crystal, space group, system, measured, method, remark, result
AlGaIn2P4, No. 160, uniaxial [11-20] strain of +2.4%, -, vdW-DF2, -, directionally averaged hole effective mass (harmonic mean) 0.186 m_e
Ta2HfC3, No. 12, -, -, GGA-PBE, -, length of lattice vector a 5.540 Å; unit-cell parameter b 9.599 Å; lattice parameter c 5.551 Å; theoretical density 13.75 g cm⁻³; mean NN distance 2.252 Å; cell angle beta (conventional cell) 109.4 degrees
GaBP2, No. 160, -, -, GGA-PBEsol, -, Debye characteristic temperature from elastic data 607.5 K
CrNa2O3, No. 70, -, -, PBE+U, -, volume per atom 10.9 Å³ per atom
K3Br2I, No. 139, -, -, MACE-MPA-0 (machine-learned potential), without LO-TO splitting, highest Γ-point phonon frequency 120 1/cm
Hf2ZrTiO8, C222, +3% biaxial strain in the (001) plane, -, PET-OMat-S+D3(BJ) (machine-learned potential), -, volume per atom 13.8 Å³ per atom
Sb2S3, No. 12, -, "Sb2S3 (Pnma): smallest direct gap = 1.72 eV (single crystal, optical absorption)", SCAN, -, calculated smallest valence-to-conduction band gap at the same k-point 1.065 eV
SbInSe2Te, -, "2D sheet, in the unit cell of SbGaSe2Te", -, HSE06 hybrid DFT, -, calculated energy band gap 0.92 eV
Hg2Pb2S3Se, No. 156, -, -, GGA-PBEsol, -, volume per atom 30.5 Å³ per atom
VSe, No. 63, at a pressure of 4 GPa, -, GGA-PBE, -, magnetic moment per atom 0.00 μ_B/atom
Li3PO4, Pnma, -2% biaxial strain in the (001) plane, -, GGA-PBEsol, -, first-shell O bond distance (max.) 1.553 Å; out-of-plane strain ε_⊥ for the (001) orientation 1.508 %
ZnMgO2, No. 156, uniaxial [11-20] strain of -2.4%, -, GGA-PBE, -, lowest optical phonon frequency at Γ (imaginary shown as negative) 126.3 1/cm; ε_∞ (isotropic average) 3.755
Mg3HgF8, C2/m, -, -, SevenNet-l3i5 (machine-learned potential), -, formation energy per atom -3.01 eV/atom
Ge2SnSe2Te, No. 44, -, -, GGA-PBEsol, -, volume per atom 24.9 Å³ per atom
NaO, No. 71, -3.6% isotropic strain within the (010) plane, unstrained NaO (P-62m): volume = 12.40 Å³/atom (diffraction), PET-MAD-S 1.6+D3(BJ) (machine-learned potential), -, volume per atom 11.9 Å³ per atom
CuNaSe, No. 129, -, -, mBJ, -, calculated smallest valence-to-conduction band gap at the same k-point 1.306 eV
Al2Nb3TiC2, No. 156, -1.2% isotropic strain within the (0001) plane, -, PET-MAD-S 1.6 (machine-learned potential), -, volume per atom 14.1 Å³ per atom
Co2Fe3, No. 139, -, -, GGA-PBEsol, -, theoretical density 8.626 g cm⁻³; mean NN distance 2.423 Å; length of lattice vector a 2.795 Å; lattice parameter c 14.06 Å; mean bond length between the Co site and its 14 nearest neighbours 2.585 Å
TiCr3Se6, R3, -, -, DFT-LDA, -, maximum site-projected spin moment 2.881 μ_B
Ni9Fe2Mn, No. 123, -, -, r2SCAN meta-GGA, doubtful: it includes the strain energy of another functional's geometry, formation energy per atom -0.16 eV/atom
ScYSi2O7, No. 5, -, -, MS2, doubtful: it includes the strain energy of another functional's geometry, formation energy per atom -3.38 eV/atom
MoWSe3Te, No. 156, uniaxial [1-100] strain of -4.5%, -, GGA-PBEsol, -, calculated smallest valence-to-conduction band gap at the same k-point 0.814 eV
ZrHf2S6, No. 12, +1% isotropic strain within the (001) plane, -, PBE+D3(BJ), -, first-shell Hf bond distance (max.) 2.545 Å; out-of-plane strain ε_⊥ for the (001) orientation -0.398 %
GeSi2N4, Pm, at 10 GPa, -, GGA-PBE, -, lowest optical phonon frequency at Γ (imaginary shown as negative) 120.8 1/cm; ε_∞ (isotropic average) 4.464
CdLiF3, No. 221, -, -, HSE06@PBE, -, calculated smallest valence-to-conduction band gap at the same k-point 3.939 eV
Al2S3, Cc, on the lattice of Ga2S3, -, GGA-PBEsol, -, lowest optical phonon frequency at Γ (imaginary shown as negative) 73.03 1/cm; ε_∞ (isotropic average) 5.127; directionally averaged long-wavelength refractive index 2.264
Ga4Te2SeS, No. 156, -, -, PET-OMat-S+D3(BJ) (machine-learned potential), -, second-order elastic constant C44 7.99 GPa; Poisson's ratio (Hill) 0.260
W4Te3S5, -, 2D sheet, -, GGA-PBE, -, calculated energy band gap 0.00 eV
InB2N3, Fmm2, -, -, rVV10, -, lowest optical phonon frequency at Γ (imaginary shown as negative) -80.84 1/cm
tetragonal PbTiO3, P4mm, at 5 GPa, -, PBE0, -, calculated smallest valence-to-conduction band gap at the same k-point 3.699 eV
cristobalite-type BPO4, No. 82, -, -, rSCAN, -, formation energy per atom -2.55 eV/atom
SnSiC2, No. 156, in the unit cell of PbSiC2, -, GGA-PBEsol, without LO-TO splitting, highest Γ-point phonon frequency 765 1/cm